## SrPt2AuB (P4mm)
DFT (r2SCAN) results
density: 13.31 g/cm³
energy relative to competing phases: 70 meV/atom
E_coh per atom: 5.19 eV per atom
density of states at the Fermi level: 0.12 per eV per atom

## Nb₂MgCu₄Te₈ (No. 5), temperature: 600, bands: hse06, carriers: holes, doping: 19
perturbation theory (r2SCAN) results
ε_inf specified in the AMSET settings: 7.7

## Ac₃SbO₃ (No. 62)
DFT (r2SCAN) results
formation energy per atom: -3.02 eV per atom

## Y₂CS(1 0 1) (No. 12)
DFT (r2SCAN) results
specific surface energy: 0.86 J/m²

## Ti₃Cu₃Li₅GeO₁₂ (No. 2)
r2SCANh results
magnetic moment: 0.00 Bohr magnetons per atom

## magnesium tetraphosphide (MgP₄) (No. 14)
DFT (r2SCAN) results
rigidity modulus: 42 GPa
Young's modulus of elasticity: 104 GPa

## alpha-alumina, temperature: 300, bands: hse06, carriers: electrons, doping: 19
strained cells' stresses (r2SCAN) results
AMSET input longitudinal modulus: 476 GPa

## PtFeO₃ (No. 148)
r2SCAN+U results
remark: the magnetic order is undecided
largest atom-resolved magnetic moment: 3.43 μ_B
μ_0M: 0.84 T
magnetic energy difference ΔE = E_other − E_FM (lowest-energy other order): 0.1 meV per magnetic atom

## Cu₃Li₃As₂S₈ (No. 81)
DFT (r2SCAN) results
calculated bandgap: 0.81 eV

## Sc₂Ba₃S₆ (No. 167)
DFT (r2SCAN) results
bulk elastic modulus: 55 GPa

## ZnGaAlSiAs4 (I-4)
r2SCANh results
formation energy per atom: -0.43 eV per atom

## Pt₂PdMnO₆ (No. 65), temperature: 300
hybrid DFT (HSE06) results
relative weight of the four-phonon channel in the scattering of phonons that carry heat, from HSE06-based Boltzmann transport at room temperature: 8.6 %
Λ_50 at room temperature (phonon BTE, HSE06): 159.4 nm

## KSbS₂ (No. 15)
r2SCAN+rVV10 results
volume per atom: 26.5 A^3/atom

## Be₂Ti₃C₄ (No. 166)
phonons alone in r2SCAN, at 300 K results
r2SCAN electron mean free path at room temperature: 20.1 nm

## PtRb₂C₂ (No. 91)
DFT (r2SCAN) results
density: 4.93 g/cm³
energy relative to competing phases: 17 meV/atom
E_coh per atom: 4.62 eV per atom

## calcium metaniobate (CaNb₂O₆) (No. 12)
r2SCAN+U results
formation energy per atom: -3.21 eV per atom
expt.: CaNb2O6 (Pbcn): formation enthalpy -2664 kJ/mol (powder, 298.15 K)

## nickel tantalate (NiTa₂O₆) (No. 60)
r2SCAN+U results
rigidity modulus: 86 GPa
Young's modulus of elasticity: 225 GPa

## La₆O₁₆ (No. 12)
hybrid DFT (HSE06) results
calculated E_g^dir: 1.29 eV

## Ti₃GeN₂(101̄2) (No. 194)
DFT (r2SCAN) results
specific surface energy: 1.77 J/m²

## Se₅S (No. 13), temperature: 600, bands: hse06, carriers: holes, doping: 19
r2SCAN's bands fitted to HSE06's (with spin-orbit coupling) results
HSE06+SOC band gap of the bands used: 1.82 eV

## PrRuO4 (P21/c)
derived from displacements and Berry phases for the dielectric response (r2SCAN+U) results
average frequency of the IR-active modes: 149 cm^-1

## Ag₃Ca (No. 194)
DFT (r2SCAN) results
volume per atom: 20.8 A^3/atom

## lead chromate (PbCrO₄) (No. 88)
hybrid DFT (HSE06) results
calculated E_g^dir: 2.76 eV
expt.: PbCrO4 (P21/c): band gap 2.3 eV

## MgAs₄ (No. 14)
a learned potential, quasi-harmonic to first order, on a structure that the potential relaxed and DFT didn't results
α_L (directional avg., 300 K, ML potential): 9.3 ppm/°C
mean linear thermal expansion coefficient from 300 to 1000 K predicted by a machine-learning potential: 9.9 ppm/°C
Grüneisen parameter γ at room temperature (MLIP): 0.88
thermal pressure coefficient αK_T at room temperature (MLIP): 1.47 MPa/K